Computed values

[r2SCAN meta-GGA] TcKO3 in Pm-3m: formation energy = -1.80 eV per atom
[r2SCAN meta-GGA] Pt8V in I4/mmm: volume = 15.0 Å³ per atom
[r2SCAN meta-GGA] Pb2CaO2Br2 in C2/m: net magnetic moment = 0.00 μB per atom
[r2SCAN meta-GGA] ErCsO2 in P63/mmc: density = 7.68 g/cm³, energy above competing phases = -22 meV/atom
[r2SCAN meta-GGA] Sn8Co8MoNb7(331) surface in F-43m, NM calculation: surface energy = 2.17 J/m²
[r2SCAN meta-GGA] WNa6N4(001) surface in P42/nmc: surface energy = 0.80 J/m²
[r2SCAN meta-GGA] Ga5Pd3La2 in Ibam: formation energy = -0.86 eV per atom
[r2SCAN meta-GGA] ordered Ga0.2Al0.8N in Cmc21: density = 3.88 g/cm³, energy above competing phases = 2 meV/atom, cohesive energy = 5.55 eV/atom
[r2SCAN meta-GGA] Gd16Si8O37 in P1, (011) surface: surface energy = 0.89 J/m²
[r2SCAN meta-GGA] Mg8PbAg16Ge7Se32(101) surface in P-4 (remark: may be polar): surface energy = 0.43 J/m²
[HSE06 hybrid DFT] Ag16Cu8SbO32P7 in P1: theoretical band gap = 1.39 eV
[a learned potential, on a structure that the potential relaxed and DFT didn't] CdAl2Se4 in Fd-3m: volume by a learned potential, on a structure that it relaxed and DFT didn't = 22.26 Å³ per atom, formation energy by a learned potential, on a structure that it relaxed and DFT didn't = -0.971 eV per atom, energy above rivals by a learned potential, on a structure that it relaxed and DFT didn't = 35 meV per atom [observed: CdAl2Se4 (I-4): volume = 25.20 Å³/atom (diffraction)]
[r2SCAN+rVV10] CdLiNaGeS4(010) surface in Pc, against: water: semilocal ionisation energy = 5.53 eV, semilocal electron affinity = 2.90 eV
[r2SCAN meta-GGA] chalcopyrite BeGeAs2: density = 4.85 g/cm³, energy above competing phases = -65 meV/atom, cohesive energy = 3.59 eV/atom
[r2SCAN meta-GGA] ScH2Br in Pca21, neutral Sc vacancy: change of the net moment by a vacancy = 1 μB
[r2SCAN meta-GGA] Zn3Mg12GeSe16(321) surface in I-43m (remark: perhaps lowered by a distortion): surface energy = 0.59 J/m²